We ran HSE06+D3 on Sn₃S₃Se₂Te (space group Cm, #8) and found that its atomic volume is 26 A^3/atom.
We ran r²SCAN on the (110) surface of RhNiZn2 (space group Fm-3m) (8.2 Å film) and found that its density of states within about 0.2 eV of the Fermi energy is 0.498 states/eV per atom.
When Sb incorporated on the P sublattice (SbP) in TiP₂O₆F₂ (space group P-3, #147) (1/6 substitution) is calculated with HSE06+D3(BJ), the computed width of the largest electronic gap close to EF is 4.790 eV and the computed energy gap between occupied and unoccupied states is 4.790 eV.
We ran PBEsol on Bi incorporated on the Ge sublattice (BiGe) in a sheet of Ge₂PtSe₂Te₂ (1/10 substitution) and found that its computed energy gap between occupied and unoccupied states is 0.000 eV.
We ran r²SCAN on the (110) facet of Ni₃Cu (space group P4/mmm, #123) (5.2 Å slab) and found that its surface energy per unit area is 2.4 J m-2.
When the (10-10) surface of Bi2SbTe (space group R-3m) (5.3 Å film) is calculated with r²SCAN, the work function Φ is 4.0 eV.
When Cl incorporated on the Se sublattice (ClSe) (site 1 of 3) in BaYBSe₄ (space group P2₁/m, #11) (1/16 substitution) is calculated with mBEEF, the cell spin magnetic moment is 0.999 μB and the maximum spin magnetic moment on a single atom is 0.240 μB.
When Ti₄CN₃ (space group Cmmm, #65) is calculated with M06-SX, the density of states within about 0.4 eV of the Fermi energy is 0.260 states/eV per atom.
When ZrO₂ (space group Pbcn, #60) is calculated with r²SCAN, the harmonic mean of the directional hole effective masses is 2.100 m_e, the Hill shear modulus is 63.15 GPa, the VRH Young's modulus is 165.1 GPa, the νH is 0.308, the vL (polycrystal) is 6.439 km/s and the speed of sound (shear waves, polycrystal) is 3.394 km/s. In experiments on ZrO2 (P21/c), the Young's modulus is 244 GPa (powder, compiled measurements extrapolated to zero porosity). In experiments on ZrO2 (monoclinic, P21/c), the shear modulus is 96 GPa (polycrystal, 298 K). In experiments on ZrO2 (phase not stated), the Poisson's ratio is 0.3 (engineering ceramic), the longitudinal speed of sound is 7020 m/s (ceramic, sample density 5.70 g/cm3) and the transverse speed of sound is 3660 m/s (ceramic, sample density 5.70 g/cm3).
We ran r²SCAN on Te substituting for I (next to 2 Ca and 1 Sr) in a sheet of Sr2CaI6 (1 in 18) and found that its IP is 6.3 eV.
We ran TM on Ca incorporated on the Yb sublattice (CaYb) in C14 YbOs₂ (1/12 substitution) and found that its density of states within about 0.4 eV of the Fermi energy is 0.952 states/eV per atom.
We ran r²SCAN on Cd incorporated on the vanadium sublattice (Cd(V)) in CaV₂O₆ (space group C2/m, #12) (1/6 substitution) and found that its cell spin magnetic moment is 3 μB and its maximum spin magnetic moment on a single atom is 1.069 μB.